Task: estimate the G₀W₀@HSE06 result for Li2Mn3F8 (space group R-3m) (start: HSE06).
Answer: HSE06+G0W0 band gap 7.28 eV, G0W0/HSE06 lowest spin-allowed direct bandgap 7.28 eV, CBM spin splitting ΔE_CBM (G₀W₀/HSE06) 0.62 eV and VBM spin splitting (G0W0, HSE06 starting point) 3.24 eV

Q: What does r²SCAN give for VGe2 (space group P6222)?
A: The shear modulus is 114 GPa and the Young modulus is 271 GPa.

Task: estimate the linear response in PBEsol result for ZrTaN (space group P4/nmm).
Answer: λ 0.46

Task: estimate the r²SCAN result for the (30-1) monoclinic ordered CuBSe0.5S1.5 surface (space group C2).
Answer: E_surf 0.41 J m⁻²

Task: estimate the r2SCAN+U result for orthorhombic BiCoO3 (space group Pnma).
Answer: calculated E_g 1.10 eV
In experiments on BiCoO3 (tetragonal perovskite, P4mm), the band gap is 1.7 eV (powder, soft X-ray emission and absorption).

Q: What does r²SCAN give for rhombohedral ordered Hf0.25Ti0.75N (space group R-3m)?
A: The enthalpy of formation is -1.90 eV atom⁻¹.

Task: estimate the HSEsol result for chalcopyrite BeGeAs2.
Answer: atomic volume 19.3 A^3/atom

Q: What does r2SCAN+rVV10 give for SiAs4Te8 (space group F-43m)?
A: The shear modulus is 9 GPa and the Young modulus is 26 GPa.

Q: What does r2SCAN+DMFT at 600 K, paramagnetic give for Hf2TiN2 (space group C2/m)?
A: The DMFT mass enhancement is 1.07, the linear specific-heat coefficient γ (DMFT, per f.u.) is 4.4 mJ/(mol K²), the DMFT instantaneous local magnetic moment is 1.475 μ_B, the DMFT persistent local moment is 0.06 μ_B and the DMFT gap in the paramagnetic phase is 0.0 eV.

Q: What does r²SCAN give for Ca4SeS3 (space group Pm-3m)?
A: The shear modulus is 41 GPa and the Young modulus is 100 GPa.

Q: What does r²SCAN give for FeRh4Ga5 (space group P4/mmm)?
A: The atomic volume is 13.4 A^3/atom.

Task: estimate the r²SCAN result for monoclinic MgZr2O5 (space group C2/c).
Answer: magnetization M 0.00 μ_B/atom

Q: What does r2SCANh give for Sr3Cu2Sc2O5S2 (space group I4/mmm)?
A: The magnetization M is 0.00 μ_B/atom.

Q: What does r2SCAN+U give for triclinic Sr2Cu2VF12 (space group P-1)?
A: The calculated min. direct gap is 1.62 eV.

Q: What does derived from the RPA on formation and cohesion (on r2SCAN's orbitals) give for cubic La2Pt2O7 (space group Fd-3m)?
A: The RPA formation energy per O atom is -3.21 eV.

Q: What does r²SCAN give for the (100) surface of SrEr2S4 (space group Pnma)?
A: The E_surf is 0.65 J m⁻².

Q: What does r²SCAN give for the (100) tetragonal Ti2CrRh surface (space group P4/mmm)?
A: The work function is 3.51 eV.

Q: What does r²SCAN give for monoclinic Cs2Pd3 (space group C2/m)?
A: The enthalpy of formation is -0.06 eV atom⁻¹.

Task: estimate the r2SCAN+rVV10 result for orthorhombic LaGaO3 (space group Pcca).
Answer: magnetization M 0.00 μ_B/atom

Q: What does r²SCAN give for the (201) orthorhombic PbZrF6 surface (space group Cmme)?
A: The E_surf is 0.39 J m⁻².

Q: What does r²SCAN give for Cs3PSe4 (space group Pnma)?
A: The B_0 is 14 GPa.

Task: estimate the r²SCAN result for Li4Ge3 (space group Immm).
Answer: enthalpy of formation -0.29 eV atom⁻¹

Task: estimate the r2SCAN+rVV10 result for monoclinic Fe(C4H8O2)Cl2·2H2O (space group P21/c).
Answer: mass per unit volume 1.90 g/cm³, formation energy with respect to competing phases 125 meV/atom and cohesive energy per atom 4.03 eV atom⁻¹

Task: estimate the r²SCAN result for the (001) tetragonal GdNi2P2 surface (space group I4/mmm).
Answer: work function 2.59 eV